In3GaTe4 (I-42m) by DFT (PBEsol) → volume per atom 29.6 Å³/atom
α-SiZr by DFT (PBE) → volume per atom 17.8 Å³/atom; vs observed: volume 17.41 Å³/atom (diffraction)